PET-OMat-S (machine-learned potential) run on Ni5Pd3Au6Al2 (space group C2) finished: cell volume per atom = 14.7 Å³/atom
r2SCAN meta-GGA run on Al2SiGeO6 (space group P31m) finished: cell volume per atom = 11.2 Å³/atom
GGA-PBEsol run on KBr (space group R3m) finished: cell volume per atom = 35.3 Å³/atom; vs measured: KBr (Fm-3m): volume = 35.69 Å³/atom (diffraction)
MACE-MPA-0+D3(BJ) (machine-learned potential) run on WMoSSe3 (space group P2/m) finished: cell volume per atom = 19.9 Å³/atom